Simulation summary

Crystal & Symmetry & System & Method & Remark & Highest optical phonon frequency at Γ [cm-1] & measured \\
\hline
HgIn$_2$S$_4$ & I$\bar{4}$ & - & PET-OMat-S (machine-learned potential) & without LO-TO splitting & 302 & - \\
Fe2CoPd & P4/mmm & - & DFT (PBEsol) & without LO-TO splitting & 284 & - \\
ScNbO$_4$ & Cmmm & ε_[100] = +0.75%, uniaxial & MACE-MPA-0 (machine-learned potential) & without LO-TO splitting & 734 & - \\
wurtzite MgO & P6$_3$mc & +3% isotropic strain within the (11$\bar{2}$0) plane & DFT (PBEsol) & without LO-TO splitting & 514 & unstrained MgO (rocksalt, Fm-3m): highest zone-centre phonon 396.5 cm⁻¹ (single crystal, 295 K, infrared reflectance) \\
ThGeS & I4/mmm & - & PET-MAD-S 1.6 (machine-learned potential) & without LO-TO splitting & 261 & - \\
TiSi & Cmmm & +4.5% equibiaxial strain in (001), other strain components zero & PET-OMat-S (machine-learned potential) & without LO-TO splitting & 320 & - \\
Li$_4$AgBr$_5$ & I4/mmm & - & PET-MAD-S 1.6 (machine-learned potential) & without LO-TO splitting & 294 & - \\
Pb$_3$CGe$_2$ & P3m1 & - & PET-OMat-S (machine-learned potential) & without LO-TO splitting & 415 & - \\
Ga$_2$SeS & - & isolated sheet, +2% equibiaxial in-plane strain & PET-OMat-S (machine-learned potential) & without LO-TO splitting & 308 & - \\
YCd$_3$ & Fm$\bar{3}$m & - & r2SCAN meta-GGA & without LO-TO splitting & 157 & - \\
NaAlTe$_2$ & P3m1 & - & SevenNet-0 (machine-learned potential) & without LO-TO splitting & 334 & - \\
wurtzite ZnSe & - & +2% isotropic strain within the (0001) plane & vdW-DF-cx & without LO-TO splitting & 218 & unstrained ZnSe (zincblende, F-43m): highest zone-centre phonon 207 cm⁻¹ (Raman scattering) \\
Sb$_2$S$_3$ & Pnma & ε_[010] = -1.5%, uniaxial & CHGNet 0.3.0+D3(BJ) (machine-learned potential) & without LO-TO splitting & 230 & - \\
Cd2STe & P4/mmm & - & CHGNet 0.3.0 (machine-learned potential) & without LO-TO splitting & 98 & - \\
cubic WO$_3$ & - & ε_[110] = -1.5%, uniaxial & DFT (PBE) & without LO-TO splitting & 583 & - \\
CoNi$_2$SO$_6$ & R3 & - & SevenNet-l3i5 (machine-learned potential) & without LO-TO splitting & 819 & - \\
NaBSe$_2$ & P3m1 & - & DFT-LDA & without LO-TO splitting & 788 & - \\
SrPbSe2 & R-3m & on the lattice of CaPbSe2 & DFT (PBEsol) & without LO-TO splitting & 161 & - \\
Sn$_2$GeSeTe$_2$ & P$\bar{3}$m1 & - & PET-OMat-S (machine-learned potential) & without LO-TO splitting & 149 & - \\
AlPO$_4$ & I$\bar{4}$ & ε_[110] = +1.2%, uniaxial & MACE-MPA-0 (machine-learned potential) & without LO-TO splitting & 1087 & - \\
Fe$_6$Co & C2/m & - & MEAM (force field) & without LO-TO splitting & 297 & - \\
TiHf$_2$NbO$_8$ & P2 & - & MACE-MPA-0 (machine-learned potential) & without LO-TO splitting & 645 & - \\
ScAlO$_3$ & Cm & - & r2SCAN meta-GGA & without LO-TO splitting & 813 & - \\
WMoO$_6$ & P4mm & - & MACE-MPA-0 (machine-learned potential) & without LO-TO splitting & 964 & - \\